Simulation summary

Task: estimate the rVV10 result for Br6 Li2 Mo1 (R-3).
Answer: lowest optical phonon at the zone centre (negative if imaginary) 61.54 cm⁻¹

Task: estimate the mBEEF result for MgCdZnS3 (R3m) (+1% uniaxial strain along [11-20]).
Answer: theoretical band gap 2.58 eV

Experimentally, CrFeCoGa (F-43m) has a saturation moment per atom of 0.5175 μB (cubic quaternary Heusler, LiMgPdSn type, 8 K, magnetisation isotherm).
Task: estimate the DFT (PBEsol) result for quaternary Heusler CrFeCoGa (F-43m).
Answer: magnetic moment 0.50 μB/atom

Q: What does r2SCAN meta-GGA give for Sc2CH2 (P-3m1) (-0.5% biaxial strain in the (0001) plane)?
A: The lattice constant a is 3.347 Å, the lattice constant c is 5.515 Å, the density is 3.226 g/cm³, the mean distance to the nearest neighbour is 2.161 Å, the shortest distance from Sc to its first shell of neighbours is 2.128 Å and the longest distance from Sc to its first shell of neighbours is 2.296 Å.

Task: estimate the r2SCAN meta-GGA result for triclinic Mg2V2O7 ((010)-plane biaxial strain: -2%).
Answer: longest distance from O to its first shell of neighbours 1.812 Å and strain normal to the (010) plane 1.527 %

Task: estimate the DFT (PBEsol) result for Co4As2P2SeS3 (P1).
Answer: transverse speed of sound in a polycrystal 4.429 km/s and elastic Debye temperature 609.4 K

Task: estimate the r2SCAN meta-GGA result for CuAuZnGeTe4 (I-4).
Answer: lowest optical phonon at the zone centre (negative if imaginary) 34.46 cm⁻¹

Q: What does DFT-LDA give for fluorite-type NiSi2 (+2.25% shear, axes [110] and [001])?
A: The density of states within about 0.2 eV of the Fermi level is 0.298 states/eV per atom, the mean Fermi velocity is 6.615 10⁵ m/s, the energy relative to the unstrained cell is 1.629 meV/atom and the shear stress is 1.849 GPa.

Task: estimate the r2SCAN meta-GGA result for MgSb2 (Pna21).
Answer: static dielectric constant 10.2

Task: estimate the r2SCAN meta-GGA result for Cu2 Mg1 O3 Se1 Si1 (Cm).
Answer: mean distance from the O site to its 4 nearest neighbours 2.024 Å

Task: estimate the PET-MAD-S 1.6 (machine-learned potential) result for In3Ga2AsBi4 (R3m).
Answer: bulk modulus 40 GPa

Task: estimate the DFT (PBEsol) result for Ga1 Mg1 O1 P1 (Pca21).
Answer: static dielectric constant 11.8

Task: estimate the HSE06 hybrid DFT result for Ag2 Y1 Zn2 (I4/mmm) (biaxially strained by +2.4% in the (110) plane, cell otherwise fixed).
Answer: density of states within about 0.2 eV of the Fermi level 0.461 states/eV per atom, energy relative to the unstrained cell 12.14 meV/atom and mean in-plane stress, positive in tension 3.815 GPa

Task: estimate the vdW-DF-C09 result for ordered ReS1.5Se0.5 (Pm).
Answer: formation energy -0.52 eV/atom

Task: estimate the DFT (PBEsol) result for ordered KNaSe0.5Te0.5 (P4mm).
Answer: elastic constant C33 33.69 GPa, elastic constant C44 10.29 GPa, Poisson's ratio (Hill average) 0.266, longitudinal speed of sound in a polycrystal 3.425 km/s, transverse speed of sound in a polycrystal 1.933 km/s and elastic Debye temperature 203.3 K

Measurements on Co2 Mn1 Sn1 (Fm-3m) find a saturation moment per atom of 1.27 μB (saturation magnetisation).
Task: estimate the HSE12s result for Co2 Mn1 Sn1 (Fm-3m).
Answer: magnetic moment 2.06 μB/atom

Q: What does r2SCAN meta-GGA give for Y2Co2Ga (Immm)?
A: The density of states within about 0.2 eV of the Fermi level is 0.820 states/eV per atom.

Task: estimate the vdW-DF3-opt2 result for Ru1 Ti5 (P4/mmm).
Answer: density of states within about 0.2 eV of the Fermi level 1.388 states/eV per atom

Task: estimate the rVV10 result for Ag1 Sb1 Sr2 (R-3m).
Answer: theoretical band gap 0.15 eV

Task: estimate the r2SCAN meta-GGA result for Nb1 Rh1 (P4/mmm) (remark: without LO-TO splitting).
Answer: highest zone-center phonon 220 cm-1

Task: estimate the PET-OMAD-S (machine-learned potential) result for Nb3 Ta8 Zr1 (C2/m).
Answer: transverse speed of sound in a polycrystal 1.250 km/s and elastic Debye temperature 161.8 K

Q: What does r2SCAN meta-GGA give for Hg4Se3Te (Amm2)?
A: The highest zone-centre vibration of the computed cell is 166.3 cm⁻¹.

Q: What does r2SCAN+rVV10+SOC give for Cs2HgGeSe4 (I-42m) (-3.6% uniaxial strain along [110])?
A: The theoretical band gap is 1.73 eV.

Q: What does SOGGA11 give for ordered Mg0.5Cd0.5ZnZr (Imma)?
A: The volume is 20.6 Å³/atom.